DFT results

According to harmonic transition-state theory on rev-vdW-DF2, Ta(CH3)Cl(ads) → Ta(CH3)(ads) + Cl(ads) on Al-terminated Al3Ta(110) (remark: this method missed its lab check on barriers) has a log10 of the forward rate constant in s⁻¹ (200 °C) of 4.1, a log10 of the forward rate constant in s⁻¹ (300 °C) of 5.6, a log10 of the forward rate constant in s⁻¹ (400 °C) of 6.6 and a log10 of the backward rate constant in s⁻¹ (300 °C, per site at unit coverages) of 11.4. According to ωB97M-V without VV10//ωB97X-D3(BJ), gaseous SnF4(CO) (name: carbonyltetrafluorotin) (remark: not checked against measurements) has a mean static electronic polarizability of 6.93 Å³. At the PBEsol level, SrTiO3 (perovskite, 8 f.u. cell, 4 Ca in place of Sr) (single quasirandom Pm structure, (001) thin film at a biaxial misfit strain of 0%, pseudocubic lattice parameters a ≤ b) (remark: not checked against measurements; the perovskite cell's tilts and polarity may come from its cation order; for one orientation of the dopants) shows a mean bond angle at the anions that join octahedra of 160.4 degrees. According to r2SCAN+rVV10, benzene adsorbed on Ru(0001), with a quarter layer of O in hcp hollows (2×2) (intact molecule, surface coverage 0.99 nm^-2) (remark: not checked against measurements) has an adsorption energy (negative if bound) of -1.16 eV. According to r2SCAN, Ga on Zr's site in monoclinic ZrO2 (P21/c) (in its lowest form at each charge) (remark: not checked against measurements) has a relaxation volume (charge -1, Fermi level at the valence band top) of -1.1 Å³, a relaxation volume (charge -1, Fermi level at the conduction band bottom) of -1.2 Å³, a slope of the formation energy with tensile biaxial strain in the (001) plane (charge -1, Fermi level at the valence band top) of 94 meV/% and a slope of the formation energy with tensile strain under uniaxial stress along [100] (charge -1, Fermi level at the valence band top) of -24 meV/%. At the r2SCAN molecular dynamics level, the recoil ejection of CH3 from the surface of α-cristobalite SiO2(101) with 4.9 Si-CH3 per nm² (kick along the outward normal to the group CH3 as a whole, which has 1 C-Si bond to the surface and whose C lies 0.70 Å below the highest atom, 1.63 nm² cell at 0 K) (remark: not checked against measurements; the threshold for a recoil of one of its atoms alone could be quite different) shows a threshold recoil energy of 4.69 eV and a ratio of the threshold recoil energy to the frozen-atom removal energy of 1.04. At the PBEsol on rescaled r2SCAN geometries level, an isolated 1.39 nm thick (110) slab of Cu (copper) (Fm-3m, #225) (thickness 11 ML, temperature 300 K, current direction [1-10]) (remark: not checked against measurements) shows a ballistic conductance per width of 21.3 G₀/nm, a ballistic conductance per cross-sectional area of 1.19 ×10¹⁵ S/m², a ratio to the bulk's ballistic conductance per area of 1.01 and a ratio to the bulk's conductivity (at the same constant relaxation time) of 0.985. According to optB88-vdW//r2SCAN+rVV10, tricarbonyl(trimethylenemethane)ruthenium adsorbed on TiN(111) surface with 1 ML of F at the lattice positions of the next N layer (slab cell with a surface area of 0.93 nm²) (remark: not checked against measurements) has a molecular adsorption energy (negative if bound) of -0.50 eV. At the detailed balance with unit sticking on optB88-vdW//rev-vdW-DF2 level, SiI3N(C(CH3)(NCH(CH3)2))(CH(CH3)2) adsorbed on Ni-terminated δ-Ni2Si(100) (axes b < a < c) (remark: the same calculation in rev-vdW-DF2 missed its lab check on binding energies; a lower, chelated state may have been missed) shows a log10 of the desorption rate constant in s⁻¹ (200 °C) of -1.7, a log10 of the desorption rate constant in s⁻¹ (300 °C) of 2.1 and a log10 of the desorption rate constant in s⁻¹ (400 °C) of 4.7. According to ωB97M-V//r2SCAN+rVV10, the reaction Al* + 3 F* + 3 CH3OH(g) → Al vacancy + Al(OCH3)3(g) + 3 HF(g) at a top Al atom (originally bonded to 2 O and 2 F) on amorphous Al2O3 film surface carrying 7.2 fluorine atoms per nm² (A = 1.11 nm² per surface cell) (remark: r2SCAN+rVV10 missed its lab check on which materials etch; one patch of a glass that a learned potential made; the surface is metastable, as it has a lower form) has an overall reaction energy per atom removed of 4.66 eV. According to DD-PBE0 on r2SCAN+rVV10 geometries, PbHfO3 (lead hafnate) (R3c, #161) has a calculated band gap of 4.13 eV. When PbHfO3 (perovskite, Pbam) is measured, the band gap is 3.4 eV (optical measurement). According to ωB97M-V/C-PCM//B3LYP-D4, Si-O bond breaking by the HF/H3O⁺ pair in the water-solvated Si(CH3)2(OH)-OSiH3 cluster model of a low-dielectric-constant organosilicate (with 3 extra waters treated explicitly, 1 mol L⁻¹ preassembled etchant, direct pathway involving no adduct) (remark: this method missed its lab check) has a Gibbs energy of the reactant complex relative to the separated reactants (25 °C) of 23.7 kJ/mol, a Gibbs energy of the transition state relative to the separated reactants (Si-F forms, Si-O breaks and 3 H transfers, 25 °C) of 91.4 kJ/mol and a Gibbs energy of the product complex relative to the separated reactants (25 °C) of 10.4 kJ/mol. According to r2SCAN ΔSCF on r2SCAN+rVV10 geometries, a surface F atom (bonded to Hf, and to In of the adsorbate; 0.1 Å above the adsorbate-free surface's top heavy atom; one of 2 alike) beside reacted InMe3 (split into C2H6In (on F) and CH3 (on Hf)) on monoclinic HfO2(-111) fluorinated to 18.3 F atoms/nm² (at a coverage of 0.76/nm²) (remark: its lab check passed, but had no case like this; the surface is metastable, as it has a lower form; other products may be lower) has a core-level F 1s binding energy (from the vacuum level of the adsorbate-free surface, calibrated to one measured line) of 692.06 eV. According to optB88-vdW//rev-vdW-DF2, the reaction Ir(CH2CHCH2)3(g) + 9 NH3(g) → Ir(s) + 9 HCN(g) + 33/2 H2(g) (remark: this method missed its lab check, putting depositions too far uphill) has an electronic reaction energy of 17.18 eV, a reaction free energy with each gas at 1 bar (200 °C) of 3.69 eV, a reaction free energy with each gas at 1 bar (300 °C) of 1.65 eV and a reaction free energy with each gas at 1 bar (400 °C) of -0.44 eV. At the r2SCAN+rVV10 level, a shorted capacitor of tetragonal (P4mm) KNbO3 (001) between VN(001) electrodes (17 cation planes thick, ending in NbO2, rock-salt VN strained to fit the film, abrupt single-domain model, planes counted from the interface that the polarization points away from) (remark: not checked against measurements) shows a mean cation Bader charge in cation plane 1 of 2.71 e, a mean cation Bader charge in cation plane 2 of 0.84 e, a mean cation Bader charge in cation plane 3 of 2.81 e, a mean cation Bader charge in cation plane 4 of 0.83 e, a mean cation Bader charge in cation plane 5 of 2.83 e and a mean cation Bader charge in cation plane 6 of 0.83 e. At the r2SCAN level, the F-H complex (off-center substitutional F at the Al site, interstitial H) in Al (aluminum) (Fm-3m, #225) (pair at 3.05 Å in a cell of 108 lattice sites, no bridging host atoms, 3 Al in the first shell of F, 3 in that of H) shows a change in the relaxation volume on pairing of -1.9 Å³, a largest displacement of a host atom of 0.17 Å, a Bader charge of F of -1.05 e, a shortest F-Al distance of 1.95 Å, a displacement of F off the lattice site of 1.54 Å and a Bader charge of H of -0.98 e. According to B3LYP-D4/C-PCM, the third intermediate in the aqueous cleavage of the Ge-O bond of Ge(OH)3-OSiH3 (a cluster model of SiGe's oxide) by H2SO4 (3 further explicit waters, etchant at 1 mol/L, its parts already together, associative path; at this point: adduct) has a Ge-O distance (bond to the leaving group) of 2.021 Å. According to transition-state theory on optB88-vdW//r2SCAN+rVV10, the reaction Hf(OiPr)4 → C12H27HfO4* + H* (by C-H scission; Hf(OiPr)4 = tetraisopropoxohafnium) at a full inhibitor layer of butanethiol (bound by BuSH → C4H9* + S* + ½ H2; 2.7 per nm²), less one molecule per cell, on clean (110) facet of W (lateral cell area 1.48 nm², under 10 Pa of gas) (remark: not checked against measurements; a higher saddle may lie on the way; an unconfirmed saddle; assumes that the H is carried off; no path to this product was searched; the inhibitors move aside, over an unknown barrier; with estimated vibrations) has a log10 of the net rate per site in s⁻¹, ignoring competing reactions (150 °C) of -1.8, a log10 of the net rate per site in s⁻¹, ignoring competing reactions (250 °C) of 0.9 and a log10 of the net rate per site in s⁻¹, ignoring competing reactions (350 °C) of 2.3. At the LC-ωPBE-D3(BJ)/SMD//B3LYP-D4 level, the conversion of Si(OH)3(CH3) and H2O to CH4 and Si(OH)4 in an aqueous medium (1 mol dm⁻³ in pure water, undissociated forms, no explicit solvent) (remark: checked against only a few measurements) shows a Gibbs energy of reaction at 25 °C of -94.5 kJ/mol. According to LAK on r2SCAN geometries, a Zn atom (neighbours O at 1.95, 1.96, 1.99 and 2.00 Å; nearest metal Zn at 3.04 Å; 2.65 Å from the defect) at interstitial H (charge 0; as H on metal; nearest metals Ga at 1.8 Å, Zn at 2.6 Å, Zn at 2.7 Å, Ga at 2.7 Å and In at 3.1 Å) in amorphous In-Ga-Zn oxide (In:Ga:Zn = 5:1:6) (remark: a learned potential made the glass; this form is never the stable one in HSE06) has a net s spin on the atom (in its PAW sphere) of -0.002 electrons, a net p spin on the atom (in its PAW sphere) of -0.002 electrons and a net d spin on the atom (in its PAW sphere) of 0.001 electrons. According to LAK on r2SCAN geometries, an O atom (bonded to 2 Ga and 1 Zn; 3.08 Å from the defect) at interstitial H (charge +1; as a hydroxyl; nearest metals Zn at 2.4 Å, In at 2.4 Å, Zn at 2.5 Å, Zn at 2.7 Å and Zn at 2.7 Å) in amorphous multicomponent oxide with In, Ga and Zn cations in a mole ratio of 1:3:2 (remark: such values missed their lab check; a learned potential made the glass) has a quadrupole coupling C_Q of ¹⁷O of 4.43 MHz. According to harmonic transition-state theory on optB88-vdW//rev-vdW-DF2, the reaction AlH2(CH3)* → AlH2* + CH3* on Al/Ni-terminated NiAl(110) (remark: the same calculation in rev-vdW-DF2 missed its lab check on barriers) has a log10 of the forward rate constant in s⁻¹ (200 °C) of 3.5, a log10 of the forward rate constant in s⁻¹ (300 °C) of 5.1, a log10 of the forward rate constant in s⁻¹ (400 °C) of 6.1, a log10 of the backward rate constant in s⁻¹ (300 °C, per site at unit coverages) of 12.2 and a log10 of the reaction probability per collision from the gas (300 °C) of 0.0. At the HSE06 level, a missing C atom next to a missing Si atom in 4H-silicon carbide (P63mc, #186) (4H polytype, charge -3, spin 1/2, on the hexagonal site of C and the quasi-cubic site of Si, about Cs symmetry, nucleus: C with 4 Si at 1.87 to 1.91 Å, 1.87 Å from the atom with the most spin) shows a principal ¹³C hyperfine value (smallest in size) of 6.38 MHz, a principal ¹³C hyperfine value (middle in size) of 6.42 MHz, a principal ¹³C hyperfine value (largest in size) of 16.3 MHz and a core-polarization part of the isotropic ¹³C hyperfine coupling of -2.48 MHz. At the r2SCAN level, the Σ7 (321)[-111] symmetric tilt grain boundary in fcc Au (pulled along its normal at 0 K with the lateral lattice held, 44-site bicrystal 5.1 Å across at its narrowest with boundaries 12 Å apart, 450 eV cutoff, strain counted from the clean bicrystal's length) shows a distance between the Au-Au neighbours that the load stretches most (at the highest stress) of 4.21 Å, a radius of the largest void, to the nearest nucleus (at the highest stress) of 2.5 Å and a largest lateral slip between neighbouring atoms (at the highest stress) of 0.5 Å.